Simulation summary

EAM (force field) run on aluminium finished: cell volume per atom = 16.4 Å^3/atom; vs lab value: volume = 16.41 Å³/atom (diffraction)
SevenNet-l3i5 (machine-learned potential) run on SrGaSiH (P3m1) finished: cell volume per atom = 18.9 Å^3/atom; vs lab value: volume = 19.00 Å³/atom (diffraction)
PBEsol run on Co2GeSi (P21) finished: cell volume per atom = 11.3 Å^3/atom
PBEsol run on TiN (P-6m2) finished: cell volume per atom = 9.5 Å^3/atom; vs lab value: TiN (Fm-3m): volume = 9.49 Å³/atom (diffraction)
r2SCAN run on MgZnO₂ (Cmmm) finished: cell volume per atom = 12.3 Å^3/atom
PBEsol run on trisodium bismuthide (Fm-3m) finished: cell volume per atom = 27.5 Å^3/atom
PBEsol run on Sc₃CoC₄ (Immm) finished: cell volume per atom = 10.8 Å^3/atom; vs lab value: volume = 11.11 Å³/atom (293 K, diffraction)
SevenNet-l3i5 (machine-learned potential) run on BaSrScTaO₆ (F-43m) finished: cell volume per atom = 14.0 Å^3/atom